DFT results

Task: estimate the SCAN result for ordered InGa0.5Al0.5S3 (P-6m2) (remark: doubtful: it includes the strain energy of another functional's geometry).
Answer: E_form -0.77 eV/atom

Q: What does rSCAN give for rhombohedral GeSe ((0001) in-plane biaxial strain of +1%) (remark: doubtful: it relaxed to a cell whose proportions differ from the given one's by over 8%)?
A: The volume per atom is 23.8 Å³ per atom.
When unstrained GeSe (Pnma) is measured, the volume is 22.57 Å³/atom (diffraction).